Computed values

Crystal  Space group  System  Method  Remark  Result  experimental value
Sn4S3Se4Te  R3m  neutral Se interstitial, 24-atom cell, from the pure elements  PBEsol+D3(BJ)  doubtful: it includes the strain energy of another functional's geometry  E_form 0.38 eV  -
Y-Pd-Ga compound Y3Pd2Ga  P4/mmm  zirconium at the yttrium position (8-fold site), substitution level 1/12  GGA-PBEsol  -  electronic density of states near the Fermi level (within about 0.4 eV) 0.660 states/eV per atom  -
TaRu3IrCo3  P-4m2  neutral Ir vacancy, 32-atom cell  r²SCAN  -  electronic density of states near the Fermi level (within about 0.4 eV) 1.206 states/eV per atom  -
CoPt  -  (001) film, about 7 Å thick, with Pd for the outermost Pt  r2SCAN+SOC  -  electronic density of states near the Fermi level (within about 0.2 eV) 0.984 states/eV per atom; max. atomic spin moment ms 2.034 μB; largest orbital moment magnitude on any atom 0.086 μB  -
Ag6TeO8  R-3  neutral silver-site vacancy, 30 atoms per supercell, pure elements as reference  GGA-PBEsol  -  E_form 0.03 eV  -
Co-Ag-Al compound CoAgAl2  P-3m1  (11-20) surface plane, 8.5 Å slab  GGA-PBEsol  -  electronic density of states near the Fermi level (within about 0.2 eV) 0.625 states/eV per atom; spin polarisation near the Fermi level -29.11 %; max. atomic spin moment ms 0.900 μB  -
CaMgGe (calcium magnesium germanide)  Pnma  (001) surface plane, 16.6 Å slab  GGA-PBEsol  -  E_vac − E_CBM 2.53 eV  -
Ir-Rh-Al compound IrRh5Al8  P2/m  -  BEEF-vdW  -  E_f -0.88 eV atom⁻¹  -
Sr4GeS5  I4  neutral sulfur-site vacancy (6-fold site), 40 atoms per supercell, pure elements as reference  GGA-PBEsol  -  E_form 4.14 eV  -
HgSe (mercury selenide)  P4_2/mnm  silver at the mercury position, substitution level 1/16  r²SCAN  -  calculated electronic gap between occupied and empty levels 0.000 eV  -
Sb6SSe3Te5  Cm  -  SevenNet-0+D3(BJ) (machine-learned potential)  -  shear modulus (VRH average) 11.88 GPa; VRH-averaged elastic modulus E 32.48 GPa; Poisson's ratio from the Hill-averaged bulk and shear moduli 0.367  -
Ir-Au-Rh compound Ir13AuRh2  C2  widely separated impurity pair  TM  -  electronic density of states near the Fermi level (within about 0.4 eV) 0.994 states/eV per atom  -
Cd5Zn2Se3Te4  P1  neutral tellurium-site vacancy (site 1 of 4), 28 atoms per supercell, pure elements as reference  HSE  doubtful: it includes the strain energy of another functional's geometry  E_form 2.62 eV  -
Ir-Al compound IrAl3  P4_2/mnm  -  v2-sregTM  -  electronic density of states near the Fermi level (within about 0.4 eV) 0.151 states/eV per atom  -
Pd-Ni compound PdNi5  P-3m1  -  GGA-PBEsol  -  E_f 0.07 eV atom⁻¹  -
W2PtPd3  -  (110) film, about 9 Å thick (on the ordered crystal's own axes)  GGA-PBEsol  -  electronic density of states near the Fermi level (within about 0.2 eV) 0.597 states/eV per atom  -
Y-Sc-Ag-Zn compound YScAgZn  F-43m  (110) surface plane, 9.8 Å slab  GGA-PBEsol  -  surface energy σ 1.19 J/m2  -
InGaAl2O6  C2/c  (001) surface, 7.8 Å film  HSE12s+SOC  -  calculated lowest direct bandgap 3.280 eV  -
Sc3RhGa3Si2 (scandium rhodium gallium silicide)  P-62m  (10-10) surface plane, 17.0 Å slab  r²SCAN  -  workfunction 3.57 eV  -
CaAl2S2Se2  Cccm  neutral calcium-site vacancy, calculated in a cell of 56 atoms  HSE  doubtful  net spin magnetization integrated over the cell 2 μB  -
Zr2N (zirconium nitride)  P-3m1  -  PET-OMAD-S (machine-learned potential)  -  elastic constant C44 55.90 GPa; Poisson's ratio from the Hill-averaged bulk and shear moduli 0.279; polycrystalline P-wave velocity 5.934 km s⁻¹; transverse elastic wave velocity in the polycrystal 3.286 km s⁻¹; θD from the mean sound velocity 433.1 K  -
CrHfCN  P4/mmm  titanium at the hafnium position, substitution level 1/8  GGA-PBEsol  -  energy of substitution -0.13 eV  -
Au-Ag-In compound Au2Ag3In2  C2/m  (001) surface plane, 13.1 Å slab  r2SCAN+SOC  doubtful  electronic density of states near the Fermi level (within about 0.2 eV) 0.370 states/eV per atom  -
ScRe2  P63/mmc  -  GGA-PBEsol  -  average volume per atom 16.9 Å^3/atom  volume 17.23 Å³/atom (diffraction)
rhombohedral LaGaO3  -  -  DD-PBE0  -  calculated max. energy gap near EF 5.847 eV; calculated electronic gap between occupied and empty levels 5.847 eV  LaGaO3 (Pnma): band gap 4.4 eV
Rh-Zn compound RhZn7  Fm-3m  neutral interstitial carbon, 32-atom supercell, Zn-rich conditions  WC  doubtful: it includes the strain energy of another functional's geometry  E_form 2.76 eV  -
MgB2GeO6  R-3  -  rSCAN  -  calculated max. energy gap near EF 5.345 eV; calculated electronic gap between occupied and empty levels 5.345 eV  -
Ta-Nb-Mo compound TaNb2Mo3  Amm2  (010) surface plane, 8.0 Å slab  GGA-PBEsol  -  surface energy σ 3.33 J/m2  -
Pd3In  P63/mmc  -  r2SCAN+SOC  -  electronic density of states near the Fermi level (within about 0.2 eV) 0.653 states/eV per atom  -
Ca-Zn compound CaZn  R-3m  (11-20) surface plane, 6.5 Å slab  r²SCAN  -  average distance from each atom to its closest neighbor 2.794 Å; distance between the top and bottom atomic planes of the slab 4.390 Å; minimum interatomic distance 2.510 Å  -
ordered Sr2Si0.5Ge0.5O4  F222  -  GGA-PBEsol  -  E_f -2.84 eV atom⁻¹  -
Nb-Rh-Al compound Nb2RhAl3  P6_3/mmc  (10-10) surface plane, 13.5 Å slab  r²SCAN  -  workfunction 3.92 eV  -